Within r2SCAN+rVV10, MgPu2I6 (C2/m) is found to have a formation energy per atom of -1.31 eV atom⁻¹.

KZn3F9 (P6/mmm) was studied in r2SCAN, where its formation energy per atom equals -2.26 eV atom⁻¹.

Cs2YMg3F12 (R-3m) was studied in r2SCAN, where its formation energy per atom equals -3.55 eV atom⁻¹.

Within r2SCAN+U, orthorhombic Cr2Mo3O12 (Pbcn) is found to have a formation energy per atom of -2.06 eV atom⁻¹.

La5AuSe8 (I-4) was studied in r2SCAN+rVV10, where its formation energy per atom equals -2.04 eV atom⁻¹.

Ta3SbS8 (P63mc) was studied in r2SCAN, where its formation energy per atom equals -0.92 eV atom⁻¹.

Within r2SCAN, TmOsB2 (Pnma) is found to have a formation energy per atom of -0.70 eV atom⁻¹.

Within r2SCAN+rVV10, Pb3As2Te2S4 (R-3m) is found to have a formation energy per atom of -0.36 eV atom⁻¹.

LiAgAt2 (P3m1) was studied in r2SCAN+rVV10, where its formation energy per atom equals -0.61 eV atom⁻¹.

Hf2Pd2AlBi (I-42d) was studied in r2SCAN, where its formation energy per atom equals -0.63 eV atom⁻¹.

Bi3Se4 (Cmmm) was studied in r2SCAN+rVV10, where its formation energy per atom equals -0.33 eV atom⁻¹. When Bi3Se4 (R-3m) is measured, the formation enthalpy is -204.5 kJ/mol (powder, 298 K, EMF of concentration cells).

Sr2Pd5Ga3 (Ibam) was studied in r2SCAN, where its formation energy per atom equals -0.72 eV atom⁻¹.

Within r2SCAN, Zr4VSe8 (C2/m) is found to have a formation energy per atom of -1.51 eV atom⁻¹.

Within r2SCAN, Zr6AuSn (Pm-3) is found to have a formation energy per atom of -0.41 eV atom⁻¹.

Within r2SCAN, Sc2PtCu (Fm-3m) is found to have a formation energy per atom of -0.84 eV atom⁻¹.

Within r2SCAN, AgCr5S8 (P21/m) is found to have a formation energy per atom of -0.94 eV atom⁻¹.